Calculated properties

At the HSE06 level, AgAlS2 (silver aluminum sulfide) [R-3m, No. 166] shows a volume of 19.7 Å³/atom. In experiments on AgAlS2 (P3m1), the volume is 18.14 Å³/atom (diffraction). According to PBEsol, triclinic copper tungstate [P-1, No. 2] (remark: not the ground state) has a volume of 11.1 Å³/atom. As measured, it has a volume of 11.02 Å³/atom (diffraction). At the r2SCAN+rVV10 level, the cadmium tin iodide CdSn2I6 [C2/m, No. 12] (+1% uniaxial strain along [100]) shows a longest distance from Cd to its first shell of neighbours of 3.033 Å and a mean transverse strain of -0.265 %. According to LAK, HfPtAg2 [I4/mmm] (on the lattice of HfPtPd2) has a density of states within about 0.2 eV of the Fermi level of 0.375 states/eV per atom and a mean Fermi velocity of 5.365 10⁵ m/s. According to MEAM (force field), C15 TiCo2 [Fd-3m] (+3% biaxial strain in the (110) plane) (remark: without LO-TO splitting) has a top optical phonon of 377 cm-1. At the r2SCAN level, the calcium zinc bromide CaZnBr2 [R-3m, No. 166] shows a hole mass (harmonic mean over directions) of 1.211 m_e. According to SevenNet-0 (machine-learned potential), θ-Al2O3 [C2/m] (-1.5% uniaxial strain along [010]) has an energy relative to the unstrained cell of 2.113 meV/atom and a uniaxial stress, positive in tension of -4.710 GPa. According to HSE06, ZnHgSSe [Cm, No. 8] has a mean distance from Zn to its 4 nearest neighbours of 2.434 Å. At the PBEsol level, LaAuO [P4/nmm] shows a bulk modulus of 84 GPa. According to HSE06, NbV2Au3 [P4/mmm] (on the lattice of NbV2Rh3) has a density of states within about 0.2 eV of the Fermi level of 0.572 states/eV per atom. At the r2SCAN level, the sodium lithium beryllium sulfide NaLiBeS2 [Ima2, No. 46] (remark: doubtful) shows a hole mass (harmonic mean over directions) of 1.129 m_e. At the PBEsol level, LaNiZnGa2 [I-4m2] (remark: without LO-TO splitting) shows a top optical phonon of 232 cm-1. According to rev-vdW-DF2, intermetallic CeCuAl3 [Fmm2, No. 42] has a net moment of 0.13 μB/atom. At the PBEsol+DMFT level, intermetallic Ti3NbPd2 [P4/mmm, No. 123] shows a largest lasting moment of a d shell in the paramagnet of 0.376 μB, a largest instantaneous moment of a d shell of 1.768 μB and a mass enhancement of the quasiparticles of 1.225. At the PBEsol level, Cu3K2RbAsP [R3m, No. 160] (remark: doubtful) shows a mean electron mass of 0.36 m_e. According to GAM, intermetallic MgZr3 [Cmcm, No. 63] has a density of states within about 0.2 eV of the Fermi level of 1.072 states/eV per atom. At the rev-vdW-DF2 level, Sr2RhAl [R3m] shows a calculated band gap of 0.00 eV. At the r2SCAN level, intermetallic V4Rh [C2/m, No. 12] shows a lattice constant a of 11.99 Å, a lattice constant b of 4.161 Å, a lattice constant c of 2.670 Å, a density of 7.702 g/cm³, a mean distance to the nearest neighbour of 2.497 Å and a β of the conventional cell of 97.22 °. According to LDA, CdZnCuMgSe4 [I-4, No. 82] (remark: doubtful: it includes the strain energy of another functional's geometry) has an energy of mixing from MgCuZn2Se4 and MgCuCd2Se4 in the I-42m structure of -1.078 meV/atom. According to HSE12, C11b AlCr2 (+1% uniaxial strain along [100]) has a density of states within about 0.2 eV of the Fermi level of 0.379 states/eV per atom, a mean Fermi velocity of 5.787 10⁵ m/s, an energy relative to the unstrained cell of 1.463 meV/atom and a uniaxial stress, positive in tension of 3.725 GPa. According to PBEsol+D3(BJ), the strontium zinc nitride Sr3ZnN [Pm-3m, No. 221] has a calculated band gap of 0.00 eV. According to r2SCAN, MgGeN2 [R-3m] (-1% biaxial strain in the (10-10) plane) has an energy relative to the unstrained cell of 3.137 meV/atom and a mean in-plane stress, positive in tension of -5.098 GPa. According to r2SCAN, intermetallic TaMo8 [I4/mmm, No. 139] (at 4.5 GPa) has a lowest optical phonon at the zone centre (negative if imaginary) of 130.0 cm⁻¹. At the r2SCAN level, Sn2HfGeO8 [Cmm2, No. 35] shows a bulk modulus of 222 GPa.